Calculated properties

an estimate of Ce³⁺'s light (r²SCAN+U ΔSCF and a learned potential's force constants) gives La2B4O9 (space group P-1) an estimated Stokes shift of Ce³⁺ of 0.58 eV and an estimated width of each of Ce³⁺'s two emission bands at 300 K of 309 meV.

r²SCAN predicts that Ag2CuPSe4 (space group I-4) has a net moment of 0.0 μB per atom.

the study of a defect in DD-RSH-CAM (with r²SCAN+rVV10's lattice and size correction) predicts that the H interstitial in CdMg2S2Se (space group Cmc2_1) has a defect's donor level by DD-RSH-CAM, below the conduction-band bottom of 1.33 eV, a defect's acceptor level by DD-RSH-CAM, above the valence-band top of 2.95 eV, a defect's deepest level by DD-RSH-CAM, from the nearer band edge of 1.33 eV and a formation energy of interstitial H⁺ at the valence-band top, from H2 gas, by DD-RSH-CAM of -0.67 eV.

r²SCAN+rVV10 predicts that BiInS3 (space group Pnma) has a net moment of 0.0 μB per atom.